Computed values

MgHg2Zn5S8 (space group No. 156), Ga_Zn (site 4 of 5), substitution level 1/15 | HSE06 (remark: doubtful: the k-mesh, or the interpolation on it, may be too coarse) | computed maximum gap around the Fermi energy: 1.216 eV
MoPtPd, (110) slab, roughly 11 angstroms thick, using the ordered phase's crystallographic axes, outermost palladium atoms replaced by nickel | HSEsol | computed energy gap: 0.00 eV
(11-20) NiB4 surface (space group No. 166), 8.7-Å-thick slab | PBEsol | N(E) within ~0.2 eV of EF: 0.214 states/eV per atom
ScGa3Al3N7 (space group No. 8), V_N^{0} (site 5 of 7), supercell of 42 atoms | r²SCAN+rVV10 | computed maximum gap around the Fermi energy: 1.430 eV | computed electronic gap between occupied and empty levels: 0.703 eV
Nb2CuSi2 (space group No. 71) | PBEsol | N(E) within ~0.2 eV of EF: 0.450 states/eV per atom
CaMnRhP2 (space group I-4m2), neutral O interstitial, 25-atom cell, from the pure elements | PBEsol | E_f: -1.35 eV
NaZnAsO4 (space group I-4) | PBEsol | electron effective mass: 0.43 m_0
Sr3AlO4H (space group No. 140) | r2SCAN | a-axis length: 6.735 Å | c-axis lattice parameter: 11.18 Å [expt.: a = 6.756, c = 11.157 Å (powder diffraction)]
TaMoC2 (space group No. 143), Zr_Ta (site 1 of 3), substitution level 1/9 | r2SCAN | N(E) within ~0.4 eV of EF: 0.299 states/eV per atom
NbRhPtCu (space group I-4m2), Pd substituting for Rh, 1 in 8 | r2SCAN | N(E) within ~0.4 eV of EF: 0.399 states/eV per atom
Ba3Ga2Al3 (space group No. 194), In_Ga, substitution level 1/8 | TM | N(E) within ~0.4 eV of EF: 0.472 states/eV per atom
(11-20) InGa2AlO6 surface (space group No. 148), 5.2-Å-thick slab | PBEsol | surface energy per unit area: 1.21 J/m2